Computed values

Within RPBE, Sc3GaO6 (R-3) (remark: doubtful: it includes the strain energy of another functional's geometry) is found to have an enthalpy of formation of -2.91 eV/atom.
Within DFT (PBE), α-Zr (+2% isotropic strain within the (10-10) plane) is found to have a mean atomic volume of 23.9 Å3/atom. As measured, unstrained Zr (P63/mmc) has a volume of 23.28 Å³/atom (diffraction).